AlN, (10-10) biaxial strain, ε = -1.6% / r²SCAN+D3(BJ) (remark: without LO-TO splitting) / top zone-centre optical mode 767 cm^-1 [experiment: AlN (F-43m): highest zone-centre phonon 646 cm⁻¹ (film, infrared spectroscopic ellipsometry)]
CaVBO4 (Ccc2) / PBE+U / largest local magnetic moment (spin contribution) 1.910 Bohr magnetons
Fe2PtNi (Pmm2), (010) biaxial strain, ε = -0.5% / DFT-PBEsol / volume per atom 12 Å3/atom
Nd2NiAs2 (P6_3/mmc) / DFT-PBE / unit cell dimension a 4.187 Å / unit-cell parameter c 15.01 Å
BN (P-6m2), (0001) biaxial strain, ε = +1% / rev-vdW-DF2 / strain energy 5.761 meV atom⁻¹ / average in-plane stress (σxx + σyy)/2 (tensile > 0) 10.29 GPa
Sr2Cl2BrI (R3m) / DFT-PBEsol / volume per atom 33 Å3/atom
MgIn2SnO6 (P-6m2) / DFT-PBEsol / ρ_calc 6.141 g/cm³ / mean nearest-neighbour (NN) spacing 2.032 Å / unit cell dimension a 3.533 Å / unit-cell parameter c 11.72 Å / mean bond length between the Mg site and its 3 nearest neighbours 2.031 Å
PbSi2S (Cm), at 4.5 gigapascals / rev-vdW-DF2 / volume per atom 20 Å3/atom
Pt3Pd5 (Cmm2), (001) biaxial strain, ε = -1% / DFT-PBEsol / unit cell dimension a 5.440 Å / unit-cell parameter b 7.693 Å / unit-cell parameter c 5.571 Å / ρ_calc 15.92 g/cm³ / mean nearest-neighbour (NN) spacing 2.720 Å / distance from palladium to the closest atom in its first coordination shell 2.720 Å
InAlN2 (P4/mmm) / DFT-PBEsol / K0 212 GPa
SnCdO2 (P4mm), at 3 gigapascals / DFT (LDA) / volume per atom 15 Å3/atom
greenockite (CdS) / MACE-MPA-0+D3(BJ) (machine-learned potential) / softest optical mode frequency at q = 0 (negative if unstable) 32.56 cm^-1
NdAuPb (P6_3/mmc) / DFT-PBEsol / magnetic moment per atom 1.2 Bohr magnetons per atom
La3Y3TaNbO14 (P1), (001) biaxial strain, ε = -1.6% / DFT-PBEsol / CBM effective mass 1.84 m_0
Ba2MnFeO6 (P4/mmm), (001) biaxial strain, ε = +3% / DFT-PBEsol / magnetic moment per atom 0.7 Bohr magnetons per atom
NaV4Mn3O12 (P-1) / PBE+U / magnetic moment per atom 0.9 Bohr magnetons per atom
Co2FeZn (P4/mmm) / DFT-PBE / formation energy per atom 0.0 eV per atom
Sr2CdP2 (Ibam) / DFT-PBE / hole effective mass mh* harmonically averaged over directions 0.388 m_0
SrCo2P2 (I4/mmm) / PET-OMat-S (machine-learned potential) / volume per atom 17 Å3/atom [experiment: volume 16.71 Å³/atom (diffraction)]
AlSb (F-43m) / DFT (LDA) / ΔE relative to P1 -271.1 meV atom⁻¹
BC2N (P2221), at 6 GPa / vdW-DF2 / volume per atom 6 Å3/atom
GaAlSe3 (Pmn2_1) / DFT-r2SCAN / hole effective mass mh* harmonically averaged over directions 0.930 m_0
2H-SnS2 / PBE+D3(BJ) / volume per atom 23 Å3/atom
Ag2ZnNiF7 (Imma) / PBE+U / formation energy per atom -2.0 eV per atom
VNbO4 (Pmma), AFM stacking of FM (010) layers / PBE+U / largest local magnetic moment (spin contribution) 1.536 Bohr magnetons
CoNiCuAl (I-4m2) / SevenNet-l3i5 (machine-learned potential) / softest optical mode frequency at q = 0 (negative if unstable) 180.8 cm^-1
VSe2, two-dimensional structure / PW91 (remark: doubtful) / magnetic moment per atom 0.2 Bohr magnetons per atom
Ba2NiCrO6 (P4/mmm) / DFT-PBEsol / formation energy per atom -2.0 eV per atom
Sn2GeSiO8 (Cmmm), +0.75% [010] uniaxial strain / HSE06@PBE / theoretical band gap Eg 3.2 eV
ZrTiMoC (P-6m2) / PET-OMat-S (machine-learned potential) / formation energy per atom -0.2 eV per atom
tetrataenite (NiFe), (001) biaxial strain, ε = -1% / EAM (force field) / volume per atom 10 Å3/atom [experiment: unstrained NiFe (P4/mmm): volume 11.49 Å³/atom (diffraction)]
Sc2Ga2AlN5 (C2/m), on the lattice of Sc2In2AlN5 / DFT-PBEsol / CBM effective mass 0.51 m_0